First-principles data

At the HSE level, the Cd(In) defect (8-fold site) in In₃Fe₂Sr [Cmcm] (1 of 12 replaced) (remark: not the ground state) shows a density of states N(E) averaged over approximately EF ± 0.4 eV of 0.328 states/eV per atom, a spin polarization near the Fermi level of -18.35 %, a total magnetization of the cell of 23.32 μ_B and a highest spin magnetic moment among all atomic sites of 3.145 μ_B.
According to PET-OMAD-S (machine-learned potential), WSnCdO₆ [P4₂nm] has a bulk modulus B0 of 173 GPa.
According to r²SCAN, the (100) surface of NbVB [I4/mmm] (4.9 Å film) has a specific surface energy of 3.39 J/m².
According to PET-MAD-S 1.6 (machine-learned potential), Nb₄Ta [I4/m] has a c44 of 15.89 GPa, a ν_VRH of 0.424, a vL (polycrystal) of 3.655 km s⁻¹, an aggregate shear-wave velocity VS of 1.326 km s⁻¹ and a θD from the mean sound velocity of 170.4 K. Measurements on Nb0.8Ta0.2 (alloy, Im-3m) find a Debye temperature of 257 K (calorimetric, low-temperature specific heat).